compound; symmetry; case; theory; remark; result; expt.
Sn5Ge; Cm; +3.6% biaxial strain in the (010) plane; PET-MAD-S 1.6 (machine-learned potential); -; "energy relative to the unstrained cell 16.76 meV/atom; mean in-plane stress, positive in tension 2.209 GPa"; -
ordered Hf0.5Ti0.5I4; C2; -; MACE-MPA-0+D3(BJ) (machine-learned potential); -; bulk modulus 10 GPa; -
L12 Au3Cu; -; +2% strain applied along the [001] axis; r2SCAN+D4; -; volume 16.0 Å³ per atom; unstrained Au3Cu (Pm-3m): volume = 15.58 Å³/atom (diffraction)
ZrSSe; -; 2D slab; PET-OMAD-S (machine-learned potential); without LO-TO splitting; top optical phonon 323 cm⁻¹; -
InGa2Al3As6; P31m; -; PBE; without LO-TO splitting; top optical phonon 339 cm⁻¹; -
EuCuP; P6_3/mmc; -; PBE; -; volume 19.5 Å³ per atom; -
ordered Sn0.5Si0.5O2; Fmmm; -; revPBE; -; calculated band gap 2.40 eV; -
Cs2NaBr3; P-3m1; -; PBE; -; mean electron mass 0.36 electron masses; -
TlGaSSe; -; 2D slab; revPBE; doubtful; ionization potential 5.34 eV; -
cubic scandium nitride; -; -; PBE; -; volume 11.4 Å³ per atom; volume = 11.39 Å³/atom (diffraction)
Sc2YBAs4; Pmmm; at 5 GPa; RPBE; -; calculated band gap 0.00 eV; -
YAlN2; P3m1; -; HSE06@PBE; -; calculated band gap 3.04 eV; -